Calculated properties

## Cu5V2O10 (space group P-1, no. 2), transition: Néel
HSE06 fit to orders results
mean-field Néel temperature by the fit to orders in HSE06: 71 K
Curie-Weiss temperature by the fit to orders in HSE06: -24 K
magnon bandwidth by the fit to orders in HSE06: 54 meV

## MoO(PO4) (space group Cc), transition: Néel
HSE06 fit to orders results
mean-field Néel temperature by the fit to orders in HSE06: 26 K
Curie-Weiss temperature by the fit to orders in HSE06: -30 K
magnon bandwidth by the fit to orders in HSE06: 14 meV
magnon speed by the fit to orders in HSE06: 7.0 km/s
measured: MoO(PO4) (P4/n): Curie-Weiss temperature = -4 K (give or take 1, in the basal plane, from the magnetic susceptibility, on a single crystal)

## V3MoO6 (space group R3, no. 146), transition: Néel
HSE06 fit to orders results
mean-field Néel temperature by the fit to orders in HSE06: 474 K
Curie-Weiss temperature by the fit to orders in HSE06: -454 K
magnon bandwidth by the fit to orders in HSE06: 147 meV
magnon speed by the fit to orders in HSE06: 16.2 km/s

## NiC2O4 (space group P21/c), transition: Néel
HSE06 fit to orders results
mean-field Néel temperature by the fit to orders in HSE06: 60 K
Curie-Weiss temperature by the fit to orders in HSE06: -57 K
magnon bandwidth by the fit to orders in HSE06: 16 meV
magnon speed by the fit to orders in HSE06: 9.0 km/s